DFT results

Formula  Space group  System  Functional  Remark  Result  measured
Pt2Ag  -  film with its surfaces parallel to the (11-20) planes, ~12 Å thick ({110} of the parent cubic lattice), outermost Ag replaced by Au  PBEsol  -  electron work function 5.29 eV  -
In2Ga2PSb3  #166  (11-20) slab, 7.9 Å thick film  PBEsol  -  surface energy per unit area 0.49 J/m^2  -
ScCo4Al8  I4/mmm  neutral Al-on-Co antisite, 26-atom cell, from the pure elements  HSE06  doubtful: it includes the strain energy of another functional's geometry  defect formation energy 0.15 eV  -
NpBr3  #176  (0001) slab, 8.7 Å thick film  PBEsol+SOC  -  CBM depth below vacuum 4.46 eV  -
RbAlO2  #122  -  WC  -  electron effective mass 0.38 m₀  -
AgBC4P4  #215  -  r2SCAN  -  compression modulus 29 GPa  -
Zr6IrSb2  #189  -  TPSS  -  near-Fermi-level density of states (DOS, window half-width ≈ 0.4 eV) 0.820 states/eV per atom  -
YPt2Cu  #139  (1 0 0) slab, 4.1 Å thick film  PBEsol  -  electron work function 3.82 eV  -
CoPtNi5  #160  -  PBEsol  -  unit cell dimension a 2.544 Å; c 42.45 Å; D_calc 11.47 g/cm3; average nearest-neighbor distance 2.454 Å; smallest interatomic separation 2.432 Å  -
RuCo4Cu9  #187  -  r2SCAN  -  near-Fermi-level density of states (DOS, window half-width ≈ 0.4 eV) 0.589 states/eV per atom; spin polarisation of the electronic states near the Fermi level -32.94 %; highest spin magnetic moment among all atomic sites 1.965 μ_B  -
Cd2P3I  C2/c  (010) surface, 13.9 Å film  optB86b-vdW  -  calculated VBM–CBM gap 0.20 eV  bulk Cd2P3I (C2/c): band gap 1.74 eV (powder)
Ta2AuAl  #139  (1 0 0) slab, 3.9 Å thick film  HSE06  -  electron work function 4.12 eV  -